First-principles data

1. Bi2SbS [No. 166]: optB88-vdW average volume per atom 29.6 Å³/atom
2. ordered MgTe0.25Se0.75 [No. 221]: r²SCAN average volume per atom 22.0 Å³/atom
3. Ga3AlYSr [No. 160]: SevenNet-l3i5 (machine-learned potential) average volume per atom 21.6 Å³/atom
4. stannous sulfide [No. 62], -1.2% uniaxial strain along [001]: r²SCAN (remark: doubtful: it relaxed to a cell whose proportions differ from the given one's by over 8%) average volume per atom 25.5 Å³/atom; vs expt.: unstrained SnS (Pnma): volume = 24.19 Å³/atom (diffraction)
5. NaAuC2 [P-6m2]: MS2 average volume per atom 21.7 Å³/atom
6. disodium disulfide [No. 160]: BLYP average volume per atom 24.6 Å³/atom; vs expt.: NaS (R-3m): volume = 26.23 Å³/atom (diffraction)
7. HfAg3F7 [No. 8]: LC-ωPBE average volume per atom 15.8 Å³/atom
8. Al4In3Ga [P4/mmm]: PBEsol average volume per atom 20.1 Å³/atom
9. wurtzite cadmium(II) selenide [No. 186], at 1 GPa: PBEsol average volume per atom 27.6 Å³/atom; vs expt.: CdSe (P63mc) at ambient pressure: volume = 28.05 Å³/atom (diffraction)
10. ordered LiIn0.5Ga0.5Te2 [No. 82]: SCAN+rVV10 average volume per atom 31.0 Å³/atom
11. Co2AgTa [No. 123]: PET-OMat-S (machine-learned potential) average volume per atom 14.1 Å³/atom
12. Zn3BeSTe3 [No. 160]: HSE06 average volume per atom 24.9 Å³/atom
13. ordered In0.875Al0.125As [No. 216]: r²SCAN average volume per atom 27.7 Å³/atom
14. ordered PbCdS1.5Te0.5 [No. 6], +3% uniaxial strain along [010]: SevenNet-0 (machine-learned potential) average volume per atom 31.9 Å³/atom
15. GaSc2C [No. 160]: LDA average volume per atom 16.2 Å³/atom
16. NiAs-type SnAu: PBEsol average volume per atom 22.6 Å³/atom; vs expt.: volume = 22.35 Å³/atom (diffraction)